Simulation summary

Task: estimate the r2SCAN result for Hf<sub>2</sub>CP (#194).
Answer: electron-phonon resistivity at 300 K 26 μΩ-cm

Task: estimate the PBEsol result for PtCu (#194).
Answer: electron-phonon resistivity at 300 K 4 μΩ-cm

Q: What does r2SCAN give for NiPdBe2 (Fm-3m)?
A: The electron-phonon resistivity at 300 K is 9 μΩ-cm.

Task: estimate the r2SCAN result for YCuAl<sub>3</sub> (#107).
Answer: electron-phonon resistivity at 300 K 12 μΩ-cm

Q: What does r2SCAN give for CdI2-type IrTe<sub>2</sub>?
A: The electron-phonon resistivity at 300 K is 45 μΩ-cm.
As measured, IrTe2 (C2/m) has a resistivity of 120 μΩ cm (polycrystal, 300 K, PPMS resistivity).

Task: estimate the PBEsol result for Na<sub>4</sub>AlGe (#129).
Answer: electron-phonon resistivity at 300 K 14 μΩ-cm

Task: estimate the PBEsol result for PdAu<sub>2</sub>Zn (#123).
Answer: electron-phonon resistivity at 300 K 8 μΩ-cm

Q: What does r2SCAN give for HfCu<sub>2</sub>Be<sub>3</sub> (#191)?
A: The electron-phonon resistivity at 300 K is 16 μΩ-cm.

Task: estimate the r2SCAN result for KSnC<sub>3</sub>Sb (#164).
Answer: electron-phonon resistivity at 300 K 16 μΩ-cm

Task: estimate the r2SCAN result for antiperovskite Sc<sub>3</sub>SnC.
Answer: electron-phonon resistivity at 300 K 26 μΩ-cm

Q: What does r2SCAN give for Mg<sub>2</sub>Rh (#139)?
A: The electron-phonon resistivity at 300 K is 6 μΩ-cm.

Task: estimate the PBEsol result for NaAlGe (#129).
Answer: electron-phonon resistivity at 300 K 134 μΩ-cm
Experiment gives it a resistivity of 300 μΩ cm (anti-PbFCl type, tetragonal, single crystal, in the basal plane, 300 K, four-terminal resistivity).

Q: What does PBEsol give for Na<sub>2</sub>LiTl<sub>2</sub> (#139)?
A: The electron-phonon resistivity at 300 K is 17 μΩ-cm.

Task: estimate the PBEsol result for SrPtSi<sub>3</sub> (#107).
Answer: electron-phonon resistivity at 300 K 21 μΩ-cm

Q: What does r2SCAN give for ThSbTe (#129)?
A: The electron-phonon resistivity at 300 K is 31 μΩ-cm.

Task: estimate the r2SCAN result for BaPtZn2 (Cmcm).
Answer: electron-phonon resistivity at 300 K 32 μΩ-cm

Task: estimate the r2SCAN result for Heusler LiNi<sub>2</sub>Sn.
Answer: electron-phonon resistivity at 300 K 10 μΩ-cm

Task: estimate the r2SCAN result for shandite-type Ni<sub>3</sub>Sn<sub>2</sub>S<sub>2</sub> (#166).
Answer: electron-phonon resistivity at 300 K 36 μΩ-cm
When it is measured, the resistivity is 40 μΩ cm (polycrystal, 98% dense, 300 K, Linseis LSR3-800).

Task: estimate the PBEsol result for RuGa2 (I4/mmm).
Answer: electron-phonon resistivity at 300 K 28 μΩ-cm

Q: What does PBEsol give for CaRhHgH (#187)?
A: The electron-phonon resistivity at 300 K is 12 μΩ-cm.

Q: What does r2SCAN give for SrIrN (P42/mmc)?
A: The electron-phonon resistivity at 300 K is 4 μΩ-cm.

Q: What does PBEsol give for MoCoNi<sub>2</sub> (#139)?
A: The electron-phonon resistivity at 300 K is 24 μΩ-cm.

Q: What does r2SCAN give for Ir<sub>2</sub>BeAl (#225)?
A: The electron-phonon resistivity at 300 K is 2 μΩ-cm.

Task: estimate the PBEsol result for Sc<sub>3</sub>Be<sub>8</sub>P<sub>8</sub> (#164).
Answer: electron-phonon resistivity at 300 K 30 μΩ-cm